Simulation summary

* Co3Al in Fm-3m: r2SCAN log moment slope with log volume 0.62, hydrostatic bulk modulus 186 GPa
* CuPd6Fe in P4/mmm, tetragonal: r2SCAN log moment slope with log volume 0.43, hydrostatic bulk modulus 180 GPa
* ZnPtCe in Pnma, orthorhombic: r2SCAN log moment slope with log volume 1.96, hydrostatic bulk modulus 84.8 GPa
* RhMnNbTi in P4mm, tetragonal: r2SCAN log moment slope with log volume 1.54, hydrostatic bulk modulus 151 GPa
* L10 iron platinum in P4/mmm, tetragonal: r2SCAN log moment slope with log volume 0.36, hydrostatic bulk modulus 219 GPa [observed: FePt (L1_0 tetragonal, P4/mmm): bulk modulus 231 GPa (300 K, high-pressure synchrotron powder XRD)]
* ZrCrSbO6 in P4_2nm, tetragonal: r2SCAN+U log moment slope with log volume 0.20, hydrostatic bulk modulus 211 GPa
* Ga5NiSc6 in Cmmm, orthorhombic: r2SCAN log moment slope with log volume 0.06, hydrostatic bulk modulus 88.9 GPa
* GaCo3Ti2 in P-3m1, trigonal: r2SCAN log moment slope with log volume 2.11, hydrostatic bulk modulus 178 GPa
* Ga3Sc10Ge3 in P-62m, hexagonal: r2SCAN log moment slope with log volume 0.56, hydrostatic bulk modulus 81.8 GPa
* Ti4FeTe8 in C2/m, monoclinic: r2SCAN+rVV10 log moment slope with log volume 1.96, hydrostatic bulk modulus 45.8 GPa
* Sr4Ba5 in I4/mmm, tetragonal: r2SCAN log moment slope with log volume 0.07, hydrostatic bulk modulus 10.1 GPa
* MgMnAu4Al2 in R-3m: r2SCAN log moment slope with log volume 0.38, hydrostatic bulk modulus 123 GPa
* NiFe3Si in P2_13, cubic: r2SCAN log moment slope with log volume 0.57, hydrostatic bulk modulus 187 GPa
* Co5Ta3B2 in P4/mbm, tetragonal: r2SCAN log moment slope with log volume 1.10, hydrostatic bulk modulus 258 GPa
* Ga4Mn2Hf in I4/mmm, tetragonal: r2SCAN log moment slope with log volume 1.09, hydrostatic bulk modulus 98.6 GPa
* Ba4LaMn3O12 in R-3m: r2SCAN+U log moment slope with log volume 0.48, hydrostatic bulk modulus 109 GPa
* Zn5Ti3 in Cmmm, orthorhombic: r2SCAN log moment slope with log volume 1.31, hydrostatic bulk modulus 108 GPa
* VNi7As2 in I4/mmm: r2SCAN log moment slope with log volume 2.23, hydrostatic bulk modulus 185 GPa
* Ir2La5 in C2/c, monoclinic: r2SCAN log moment slope with log volume 2.70, hydrostatic bulk modulus 45.2 GPa
* MnScIrO6 in P-31c: r2SCAN+U log moment slope with log volume 2.10, hydrostatic bulk modulus 160 GPa
* Ga2ZnCoBa in P4/mmm, tetragonal: r2SCAN log moment slope with log volume 2.23, hydrostatic bulk modulus 67.6 GPa
* Rh4TiLa2Sb3 in P-4m2, tetragonal: r2SCAN log moment slope with log volume 4.79, hydrostatic bulk modulus 122 GPa
* LaYGaSi in Amm2: r2SCAN log moment slope with log volume 2.63, hydrostatic bulk modulus 68.7 GPa
* ScZrPd in P4mm: r2SCAN log moment slope with log volume 0.87, hydrostatic bulk modulus 100 GPa